Bi2S3 in Pccn, +0.8% biaxial strain in the (001) plane
functional: HSE
computed bandgap: 2.44 eV
experiment: unstrained Bi2S3 (orthorhombic, Pnma): band gap 1.3 eV

Fe7InN2 in Fm-3m
functional: HISS
computed bandgap: 0.00 eV

InZn<sub>2</sub>Rh<sub>3</sub> in No. 123
functional: MS0
remark: doubtful: the cell isn't fully relaxed
computed bandgap: 0.00 eV

CrPt2Sn in Fm-3m
functional: r²SCAN
remark: not the ground state
computed bandgap: 0.00 eV